PET-OMAD-S (machine-learned potential) run on CaYSn₂ (Amm2) finished: bulk modulus = 53 GPa
MACE-MPA-0 (machine-learned potential) run on Sr2PtAl2Ga (P-6m2) finished: volume = 26.2 Å³ per atom
HSE06 hybrid DFT run on Ru₅Ni (P6̄m2) finished: lowest optical phonon at the zone centre (negative if imaginary) = 83.57 cm⁻¹
DFT (PBEsol) run on Zn₂GeSiAs₄ (I4̄) finished: theoretical smallest direct gap = 0.622 eV
SCAN+rVV10 run on Mg₂NiAu (Fm3̄m), keeping the Mg₂NiCu lattice finished: magnetic moment = 0.00 μB per atom
r2SCAN meta-GGA run on MgCdS₂ (P3m1), -2% [11̄00] uniaxial strain finished: lattice constant a = 4.040 Å, lattice constant c = 6.657 Å, density = 3.494 g/cm³, mean distance to the nearest neighbour = 2.469 Å, shortest distance from Mg to its first shell of neighbours = 2.447 Å, longest distance from Mg to its first shell of neighbours = 2.466 Å
DFT (PBEsol) run on SnSiGe₂ (R3m), biaxially strained by -1.5% in the (0001) plane finished: strain normal to the (0001) plane = 0.743 %
rigid-ion Morse (force field) run on CaZn₂O₃ (Immm) finished: volume = 11.1 Å³ per atom
r2SCAN+SOC run on W (Pm-3n), +1% uniaxial strain along [110] finished: density of states within about 0.2 eV of the Fermi level = 0.334 states/eV per atom, energy relative to the unstrained cell = 1.633 meV/atom, uniaxial stress, positive in tension = 3.197 GPa
rev-vdW-DF2 run on ScAlN₂ (Pmmn) (remark: doubtful: it includes the strain energy of another functional's geometry) finished: formation energy = -1.75 eV per atom
DFT (PBEsol) run on AgLaY (Cmcm) finished: elastic Debye temperature = 209.1 K
evGW0@PBEsol run on Rb₂SBr₄ (I4/mmm) finished: theoretical band gap = 4.47 eV
DFT-LDA run on HfTiSi (Ima2) finished: theoretical band gap = 0.00 eV
r2SCAN+D3(BJ) run on Te₂Se (R3m), external pressure of 0.5 GPa finished: lowest optical phonon at the zone centre (negative if imaginary) = 81.52 cm⁻¹, mean lattice thermal conductivity at 300 K = 2.282 W/(m K), lattice thermal conductivity across the c axis at 300 K = 2.890 W/(m K), lattice thermal conductivity along the c axis at 300 K = 1.064 W/(m K), mean lattice thermal conductivity at 300 K with a single isotope of each element = 2.294 W/(m K)
CHGNet 0.3.0 (machine-learned potential) run on Be₂SSe (P4̄m2), -0.8% [110] uniaxial strain finished: energy relative to the unstrained cell = 0.158 meV/atom, uniaxial stress, positive in tension = -0.392 GPa
HSE06 hybrid DFT run on SrTiSb (I4/mmm) (remark: doubtful: a missing or small moment may come from starting with too little spin, or none) finished: volume = 27.6 Å³ per atom
BLYP run on Zr2CrIr (Cmmm) finished: density of states within about 0.4 eV of the Fermi level = 0.854 states/eV per atom, spin polarisation near the Fermi level = -41.14 %, largest spin moment on one atom = 1.235 μB
DFT-LDA run on Rb₄KAgTe₂H₂ (I4/mmm) finished: formation energy = -0.59 eV per atom
HSE06 hybrid DFT run on HfIr₂Ga (I4/mmm), biaxially strained by -1.6% in the (001) plane finished: lowest optical phonon at the zone centre (negative if imaginary) = 127.7 cm⁻¹
r2SCAN meta-GGA run on CsAgH₃ (I4/mmm) finished: bulk modulus = 13 GPa
AM05 run on Ta₂W₃ (R3̄m) finished: density of states within about 0.2 eV of the Fermi level = 0.529 states/eV per atom
r2SCAN meta-GGA run on Hf₂CuPdAl₂ (C2/m) finished: density = 9.894 g/cm³, mean distance to the nearest neighbour = 2.716 Å, lattice constant a = 8.859 Å, lattice constant b = 5.229 Å, lattice constant c = 5.158 Å, β of the conventional cell = 125.3 °
rVV10 run on CdGa₂SiO₆ (P3̄m1) (remark: doubtful: the gap is so narrow that the bands may be crossed or inverted) finished: theoretical smallest direct gap = 0.109 eV
PET-OMat-S (machine-learned potential) run on Ga₂Al₂P₃N (R3m) (remark: without LO-TO splitting) finished: highest zone-center phonon = 564 cm⁻¹
B3LYP run on wolframite-type GaTaO₄ (P2/c) finished: theoretical band gap = 5.38 eV; vs observed: band gap = 4.61 eV (powder, diffuse reflectance)
DFT (PBEsol) run on RbHS (P2₁/m), +1.5% biaxial strain parallel to (010), zero out-of-plane strain finished: lowest optical phonon at the zone centre (negative if imaginary) = 31.31 cm⁻¹, mean electronic relative permittivity = 2.867, long-wavelength refractive index (mean over directions) = 1.693
HSE06 hybrid DFT run on TaPt (P4/nmm), +3% biaxial strain parallel to (100), zero out-of-plane strain finished: density of states within about 0.2 eV of the Fermi level = 0.332 states/eV per atom, mean Fermi velocity = 7.343 10⁵ m/s, energy relative to the unstrained cell = 46.15 meV/atom, mean in-plane stress, positive in tension = 13.79 GPa
HSE06 hybrid DFT run on Cd₃Cu₂ZnO₆ (C2) (remark: doubtful) finished: theoretical band gap = 1.82 eV
DFT (PBEsol) run on V₆AlSn (Amm2) (remark: doubtful) finished: electron-phonon coupling constant λ = 0.531, electrons' mean free path at 300 K = 1.584 nm
HSE06+D3(BJ) run on HfSn₂S₅Se (P3m1) finished: theoretical band gap = 1.21 eV
HSE06 hybrid DFT run on TaTiAu₈ (Cmmm) finished: density of states within about 0.2 eV of the Fermi level = 0.398 states/eV per atom
DFT (PBEsol) run on Li₂HgSnSeTe₃ (Cm), +1.6% [010] uniaxial strain finished: lowest optical phonon at the zone centre (negative if imaginary) = 31.00 cm⁻¹